r²SCAN run on Er3Pt4 (space group R-3) finished: ΔHf = -1.38 eV atom⁻¹
r²SCAN run on antimony sesquioxide (space group R-3c) finished: computed Eg^dir = 2.77 eV; vs experimental value: Sb2O3 (Pccn): optical gap 3.32 eV (taking the transition as direct, at an unstated temperature, by diffuse reflectance, on a powder)
r²SCAN run on ScMo4N6 (space group P-31m), neutral N vacancy (V(N)) finished: change in net magnetic moment per vacancy = 0.00 μB
r²SCAN run on Hf2TiN (space group P63/mmc), (0001) surface plane, slab: large finished: chlorine adsorption energy calculated with the r²SCAN functional = -3.15 eV, r2SCAN-calculated adsorption energy E_ads for OH = -2.93 eV, r²SCAN adsorption energy difference ΔE_Cl − ΔE_OH = -0.22 eV
r²SCAN run on Ti21N23 (space group P4/mmm) finished: V/N = 9.7 Å³ per atom
r²SCAN+rVV10 run on aluminium antimonide (space group F-43m) finished: net magnetization = 0.00 μ_B/atom
r²SCAN run on NaNb9C6Se6 (space group P-31m), (0001) surface finished: γ_surf = 0.28 J m⁻²
HSE06 run on Sr2PaN3 (space group Fddd) finished: computed E_gap = 2.35 eV
PBEsol run on WNiB (space group Pnma), (013) surface, no spin finished: vacuum work function = 4.91 eV
r²SCAN+rVV10 run on NaNdSe2 (space group R-3m), (10-14) surface plane (remark: 4f levels left out) finished: IP = 5.18 eV
r²SCAN run on Li2Mg12InGaS16 (space group P4/mmm) finished: ΔHf = -1.52 eV atom⁻¹
r²SCAN run on Fe3Zn3B (space group Pm) finished: ΔHf = 0.15 eV atom⁻¹